PBE predicts that trigonal MnBr2 (P-3m1) has an E_f of -0.8 eV per atom. In experiments on it, the formation enthalpy is -92.6 kcal/mol.

rev-vdW-DF2 predicts that monoclinic EuPO4 (P2_1/c) has an E_f of -2.9 eV per atom. When EuPO4 (P21/c) is measured, the formation enthalpy is -1870 kJ/mol (powder, 298 K, oxide melt solution calorimetry).

r2SCAN+D4 predicts that TmZn (Pm-3m) has an E_f of -0.4 eV per atom.

PET-OMat (a learned potential that was trained on PBE), at its own relaxed structure and not DFT's predicts that Rh2FeSn (I4/mmm) has an E_f of -0.3 eV per atom.

rev-vdW-DF2 predicts that tetragonal PdSe (P4_2/mbc) has an E_f of -0.3 eV per atom.

rVV10 predicts that langbeinite-type Tl2Cd2(SO4)3 has an E_f of -1.4 eV per atom.

rev-vdW-DF2 gives MoPt2-type VPt2 an E_f of -0.6 eV per atom. Experimentally, it has a formation enthalpy of -111.6 kJ/mol, or -0.3856 eV/atom (direct synthesis calorimetry at 1473 K).

LDA predicts that 211 MAX phase Nb2AlC has an E_f of -0.6 eV per atom.